First-principles data

Formula & Symmetry & System & experiment & Theory & Mean atomic volume [A^3/atom] \\
\hline
In7N2P4As & R3m, #160 & - & - & GFN1-xTB (tight binding) & 24.0 \\
niobium monoarsenide & I41md, #109 & - & volume 17.39 Å³/atom (diffraction) & LDA & 16.9 \\
In2ZnAu2Se4S & Cm, #8 & - & - & PET-OMat-S (machine-learned potential) & 26.8 \\
AlNb4C2As & P-6m2, #187 & - & - & r²SCAN & 14.5 \\
WC-type ZrSe & - & - & - & GFN1-xTB (tight binding) & 22.1 \\
GeBi2Te4 & R-3m, #166 & uniaxially strained by +1.5% along [1-100] & unstrained GeBi2Te4 (R-3m): volume 29.61 Å³/atom (diffraction) & r2SCAN+rVV10 & 32.7 \\
CdZnHg2STe3 & Amm2 & - & - & r²SCAN & 31.1 \\
Pd4NbTi & Cmmm, #65 & - & - & SOGGA & 15.1 \\
Al2Ga3N4As & Cm, #8 & - & - & PBEsol & 12.7 \\
Al2Cd2Se3Te2 & P-3m1, #164 & - & - & PET-OMAD-S+D3(BJ) (machine-learned potential) & 25.5 \\
AgGa5S8 & F-43m, #216 & - & - & r²SCAN & 19.3 \\
C54 Al2Ru & - & uniaxially strained by +1.5% along [010] & - & LAK & 14.1 \\
Ga2Al2PBi3 & R3m, #160 & - & - & PBEsol & 28.8 \\
Zn2HgSeTe2 & Imm2, #44 & - & - & HSE06 & 29.0 \\
IrAuSe2 & R-3m, #166 & - & - & r²SCAN & 22.3 \\
ZrY2P3 & I4/mmm, #139 & biaxially strained by +0.5% in the (001) plane & - & r²SCAN & 21.4 \\